Calculated properties

We ran LDA on Pt1 Se3 Ta1 Te1 (Cm) (remark: doubtful: the average over energy may be far from the value at the Fermi level itself, and can even change the other way) and found that its near-Fermi-level density of states (DOS, window half-width ≈ 0.2 eV) is 0.559 states/eV per atom.
We ran r²SCAN on Ag3 Al5 (Cmm2) and found that its near-Fermi-level density of states (DOS, window half-width ≈ 0.2 eV) is 0.349 states/eV per atom.
We ran GGA-PBEsol on ordered Ba0.5Sr0.5TiN2 (I-4) and found that its static dielectric constant is 19.5.
We ran GGA-PBEsol on Fe1 Hf1 Ru1 Sc1 (F-43m) (remark: without LO-TO splitting) and found that its highest Γ-point phonon frequency is 260 cm⁻¹.
When Be3 Cd1 Mg2 Se6 (C2) is calculated with GGA-PBEsol, the average ε_∞ is 5.973 and the n_avg (long-wavelength limit, mean over directions) is 2.444.
We ran GGA-PBEsol on YPtZnAl2 (I4mm) and found that its electrical resistivity at 300 K is 20.0 micro-ohm cm.
When Cl4 Cs2 O2 Ru1 (I4/mmm) is calculated with r²SCAN+D3(BJ), the hole effective mass m_h* harmonically averaged over directions is 3.272 m_e.
When Bi1 Ga1 O6 Se1 (P312) (using the BiGaTeO6 cell parameters) is calculated with r²SCAN, the lowest optical phonon frequency at Γ (imaginary shown as negative) is 45.38 cm⁻¹, the average ε_∞ is 5.248, the n_avg (long-wavelength limit, mean over directions) is 2.291 and the double refraction (n_e − n_o) is 0.019.
We ran GGA-PBEsol on MgCd4O5 (I4/m) (+2% biaxial strain in the (100) plane, other dimensions held) and found that its lowest optical phonon frequency at Γ (imaginary shown as negative) is -39.40 cm⁻¹.
We ran r²SCAN+rVV10 on LiI (P-3m1) and found that its atomic volume is 32.0 Å³/atom. As measured, LiI (Fm-3m) has a volume of 27.00 Å³/atom (diffraction).
We ran r²SCAN on Fe1 Ir5 (Cmmm) (-1.2% strain applied along the [100] axis) and found that its net spin moment is 0.00 μB/atom.
When Mg2Be3S4Se (Imm2) is calculated with PET-MAD-S 1.6 (machine-learned potential), the shear modulus (VRH average) is 37.13 GPa, the VRH-averaged elastic modulus E is 95.42 GPa, the Poisson's ratio (Voigt–Reuss–Hill average) is 0.285, the v_L (polycrystal) is 6.889 km/s, the speed of sound (shear waves, polycrystal) is 3.778 km/s and the Debye temperature from elastic constants is 478.0 K.
When Ga1 Hf1 Ti2 (Pmmm) is calculated with PBEsol+DMFT, the largest long-lived d-shell local moment in the paramagnetic state is 0.202 μ_B, the largest instantaneous d-electron local moment is 1.645 μ_B and the quasiparticle mass renormalization is 1.148.
We ran HSE on Cu1 Nb2 Si2 (Immm) and found that its lowest optical phonon frequency at Γ (imaginary shown as negative) is 133.0 cm⁻¹.
We ran r²SCAN+rVV10 on hexagonal Mg3BN3 ((0001) biaxial strain, ε = +0.75%) and found that its calculated minimum direct band gap is 1.677 eV.
When N1 V2 Zr1 (Cmmm) is calculated with r²SCAN, the near-Fermi-level density of states (DOS, window half-width ≈ 0.2 eV) is 0.964 states/eV per atom and the average band velocity magnitude at E_F is 2.081 10⁵ m/s.
When LiYNiSi (F-43m) is calculated with TASK, the electron band mass is 0.63 m_e.
We ran GGA-PBEsol on Lu4N2O3 (C2/m) (on the lattice of La4N2O3) and found that its calculated minimum direct band gap is 1.539 eV.
When Cu2 Pd1 Ti1 (Pmmn) is calculated with MACE-MPA-0 (machine-learned potential) (remark: without LO-TO splitting), the highest Γ-point phonon frequency is 239 cm⁻¹.
When ordered Ta0.5Nb0.5Co3Al2 (I4/mmm) ((001) biaxial strain, ε = -1.5%) is calculated with MACE-MPA-0 (machine-learned potential), the lowest optical phonon frequency at Γ (imaginary shown as negative) is 91.49 cm⁻¹.
When N2 Sn1 Zn1 (R3m) is calculated with r²SCAN, the E_form is 0.03 eV/atom.
When Mg2 Nb2 O7 (C2/m) is calculated with GGA-PBEsol, the E_form is -2.79 eV/atom.
We ran GGA-PBEsol on Hf1 O6 Pt2 (P-31m) and found that its lowest optical phonon frequency at Γ (imaginary shown as negative) is 153.3 cm⁻¹, its average ε_∞ is 7.981, its n_avg (long-wavelength limit, mean over directions) is 2.825 and its double refraction (n_e − n_o) is -0.328.
When HfIrGa (F-43m) is calculated with vdW-DF2, the near-Fermi-level density of states (DOS, window half-width ≈ 0.2 eV) is 1.726 states/eV per atom and the average band velocity magnitude at E_F is 2.082 10⁵ m/s.